Simulation summary

When ScIn2N3 in P3m1 is calculated with DFT-r2SCAN, the average volume per atom is 15 Å³/atom.
We ran DFT (LDA) on beta-As2Te3 in R-3m (-0.8% biaxial strain in the (0001) plane) and found that its average volume per atom is 26 Å³/atom. When unstrained As2Te3 (C2/m) is measured, the volume is 28.25 Å³/atom (diffraction).